How well do first-principles methods describe Ba2WO3F4 (Cc)?

### Volume
| source | value | notes |
|---|---|---|
| measured | 15.59 Å³/atom | diffraction |
| r2SCAN+rVV10 | 15.42 Å³/atom | calculated |
| PET-OMAD-S (machine-learned potential) | 15.56 Å³/atom | calculated |
| DFT (r2SCAN) | 15.74 Å³/atom | calculated |
| DFT-PBEsol | 15.4 Å³/atom | calculated |